## Y2ScAlN4 (P2/m)
PBEsol results
Hill-averaged shear modulus G_H: 117.6 GPa
E_VRH: 292.1 GPa
ν_VRH: 0.242
longitudinal sound speed in the polycrystalline material: 8.111 km s⁻¹
isotropic aggregate V_S: 4.731 km s⁻¹

## calcite-type cadmium(II) carbonate
CHGNet 0.3.0 (machine-learned potential) results
Hill-averaged shear modulus G_H: 21.91 GPa
E_VRH: 60.29 GPa
stiffness matrix element C11: 138.8 GPa
stiffness matrix element C12: 85.16 GPa
stiffness matrix element C13: 67.29 GPa
stiffness matrix element C33: 74.42 GPa

## gallium(III) antimonide-I
PBE results
Hill-averaged shear modulus G_H: 28.59 GPa
E_VRH: 70.70 GPa
stiffness matrix element C11: 71.73 GPa
stiffness matrix element C12: 31.18 GPa
stiffness matrix element C44: 35.99 GPa
ν_VRH: 0.236
experiment: shear modulus = 34.2 GPa (isotropic average of measured elastic constants), Young's modulus = 76 GPa (sphalerite), C11 = 88.3 GPa (zincblende, 300 K), C12 = 40.23 GPa (single crystal, 300 K), C44 = 43.22 GPa (single crystal, 300 K), Poisson's ratio = 0.3 (sphalerite)

## HgCdTe₂ (P4̄m2)
PBE results
Hill-averaged shear modulus G_H: 13.30 GPa
E_VRH: 35.42 GPa
stiffness matrix element C11: 56.67 GPa
stiffness matrix element C12: 19.00 GPa
stiffness matrix element C13: 29.76 GPa
stiffness matrix element C33: 45.44 GPa

## Zn₂AsBr (P3m1)
PET-OMat-S (machine-learned potential) results
Hill-averaged shear modulus G_H: 7.62 GPa
E_VRH: 19.97 GPa
stiffness matrix element C11: 70.22 GPa
stiffness matrix element C12: 37.24 GPa
stiffness matrix element C13: 3.83 GPa
stiffness matrix element C33: 8.91 GPa

## cubic BaCl2 (Fm-3m)
PET-MAD-S 1.6 (machine-learned potential) results
Hill-averaged shear modulus G_H: 12.47 GPa
E_VRH: 33.00 GPa
stiffness matrix element C11: 52.79 GPa
stiffness matrix element C12: 20.29 GPa
stiffness matrix element C44: 10.44 GPa
ν_VRH: 0.323

## LN (P4/mbm)
PET-OMAD-S (machine-learned potential) results
Hill-averaged shear modulus G_H: 94.01 GPa
E_VRH: 232.2 GPa
energy relative to the R3c phase: 100.0 meV per atom
ν_VRH: 0.235
longitudinal sound speed in the polycrystalline material: 7.882 km s⁻¹
isotropic aggregate V_S: 4.640 km s⁻¹
experiment: LiNbO3 (R3c): Young's modulus = 170 GPa, Poisson's ratio = 0.25, longitudinal speed of sound = 6570 m/s, or 6.57 km/s; LiNbO3 (trigonal, R3c): shear modulus = 66.2 GPa (single crystal, 293 K, Hill average of single-crystal constants, adiabatic, resonance), transverse speed of sound = 3.777 km/s (single crystal, 293 K, Hill average of single-crystal constants, adiabatic, resonance)

## PtCoSi₄ (R3̄m)
PET-OMat-S (machine-learned potential) results
Hill-averaged shear modulus G_H: 41.74 GPa
E_VRH: 114.7 GPa
stiffness matrix element C11: 218.7 GPa
stiffness matrix element C12: 114.1 GPa
stiffness matrix element C13: 118.5 GPa
stiffness matrix element C33: 229.1 GPa